DFT results

iron antimonate (FeSbO4) in Cm by r²SCAN+U -> calculated smallest direct band-gap energy Eg,dir 2.14 eV
Cs3Ag3Bi2 in Cmcm by r²SCAN+rVV10 -> density 6.15 g cm⁻³, energy above the convex hull of competing phases 41 meV/atom, cohesive energy per atom 2.42 eV atom⁻¹
MnNbF6 in P-1 by r²SCAN+U+rVV10 (remark: the magnetic order is undecided) -> largest atomic magnetic moment 4.24 μ_B, saturation magnetization 0.00 T
Cs2CuAuI6 in I4/mmm by r2SCAN -> density 5.17 g cm⁻³, energy above the convex hull of competing phases -9 meV/atom, cohesive energy per atom 2.46 eV atom⁻¹
TlSiTe2 in I-42m by r2SCAN -> density 5.38 g cm⁻³, energy above the convex hull of competing phases 50 meV/atom, cohesive energy per atom 3.02 eV atom⁻¹
VMnNi6 in Cmmm by r²SCAN+rVV10 -> largest atomic magnetic moment 3.39 μ_B, saturation magnetization 0.52 T, Fermi-level spin polarization magnitude 27 %, E(lowest non-FM order) − E(FM) 5.6 meV per magnetic atom
iron(II) fluoride (FeF2) in P2/m by r²SCAN+U+rVV10 -> mean atomic volume 12.1 Å^3/atom [experimental value: FeF2 (P42/mnm): volume 12.16 Å³/atom (diffraction)]
LiSrBi in P4/nmm by r2SCAN -> density 5.72 g cm⁻³, energy above the convex hull of competing phases 13 meV/atom, cohesive energy per atom 2.88 eV atom⁻¹
SmMgTl in P-62m by r2SCAN -> ΔEf -0.47 eV atom⁻¹
AuAc3O6 in P2/m by r2SCAN -> magnetic moment per atom 0.00 μ_B/atom
CuHgF4 in I4/mcm by r2SCAN -> magnetic moment per atom 0.00 μ_B/atom
SnW3O9 in Cmcm by r2SCAN -> mean atomic volume 14.1 Å^3/atom
cubic TiSnO3 in Pm-3m by PBE -> magnetic moment per atom 0.00 μ_B/atom
Mg3B2O2 in R-3m by PBE -> bulk modulus K 146 GPa
CdMnOF2 in Cmcm by r²SCAN+U -> largest atomic magnetic moment 4.06 μ_B, saturation magnetization 0.00 T, E(lowest non-FM order) − E(FM) -39 meV per magnetic atom
Tl3Bi2O4Br3 in P4/mmm by r²SCAN+rVV10 -> density 8.57 g cm⁻³, energy above the convex hull of competing phases 0 meV/atom, cohesive energy per atom 3.45 eV atom⁻¹
Na2Cu2Si4O11 in P-1 by r2SCAN -> density 2.92 g cm⁻³, energy above the convex hull of competing phases 21 meV/atom, cohesive energy per atom 5.54 eV atom⁻¹
KLiNiSe2 in I-4m2, double counting: fixed, kelvin: 600 by PBEsol+DMFT at 600 K with a fixed double counting, paramagnetic -> DMFT gap in the paramagnetic phase 0.0 eV, mass enhancement m*/m from DFT+DMFT 1.7, Sommerfeld coefficient γ per formula unit from DMFT 18.0 mJ/(mol K²), maximum single-axis long-lived local moment of the paramagnetic phase from DMFT 0.5 μ_B, maximum DMFT instantaneous local moment √⟨m_z²⟩ 1.12 μ_B
HgCd3O4 in C2 by HSE06 -> calculated smallest direct band-gap energy Eg,dir 1.17 eV
KSnP in P-3m1 by r²SCAN+rVV10 -> magnetic moment per atom 0.00 μ_B/atom
Ta3W2Co3B in P6_3/mcm by PBE -> ΔEf -0.23 eV atom⁻¹
KU2Se6 in Immm by PBE -> mean atomic volume 27.6 Å^3/atom [experimental value: volume 27.17 Å³/atom (153 K, diffraction)]
cesium tetraiodocadmate (Cs2CdI4) in C222_1 by r²SCAN+rVV10 -> magnetic moment per atom 0.00 μ_B/atom
Np3Rh4Ge4 in Immm by r2SCAN -> magnetic moment per atom 0.00 μ_B/atom